Simulation summary

Calculations on ordered Sn₀.₀₆₂₅Si₀.₄₃₇₅Ge₀.₅ (space group Cm) (biaxially strained by -2.4% in the (100) plane) with LDA yield a theoretical energy gap of 0.16 eV.
With GGA-PBEsol, we obtain for tetragonal perovskite BaTiO₃ (biaxially strained by -1% in the (100) plane) (remark: without LO-TO splitting) a highest-frequency Γ mode without LO–TO splitting of 510 cm-1. When unstrained BaTiO3 (P4mm) is measured, the highest zone-centre phonon is 515 cm⁻¹ (single crystal, Raman).
Calculations on ZnZrH₆ (space group R3̄m) (pressure: 20 GPa) with GGA-PBEsol yield an a of 3.205 Å, a c of 15.60 Å, a ρ_calc of 5.840 g/cm3, an average nearest-neighbor distance of 1.817 Å, a shortest Zn nearest-neighbour distance of 1.685 Å and a distance from zinc to the furthest atom in its first coordination sphere of 1.685 Å.
Calculations on Ag₂Cu₂Al (space group Immm) (biaxially strained by -2.4% in the (100) plane) with r²SCAN yield a distance from aluminum to the furthest atom in its first coordination sphere of 2.905 Å and an εzz (z normal to the (100) plane) of 3.056 %.
With r²SCAN, we obtain for Ti₂Ta₂Ru₅Al (space group Amm2) (under uniaxial strain of -2% in the [001] direction) a volume per atom of 14.7 Å³ per atom.
With GGA-PBEsol, we obtain for In₂Ga (space group P6̄2m) a density of electronic states g(E) within roughly 0.2 eV on either side of the Fermi level of 0.457 states/eV per atom.
Calculations on ordered KIn₀.₅Ga₀.₅Se₂ (space group I4̄2m) with mBJ yield an average electron effective mass of 0.45 m₀.
With GGA-PBEsol, we obtain for RuCo (space group Cmmm) (remark: doubtful) a magnetic moment of 1.03 μ_B/atom.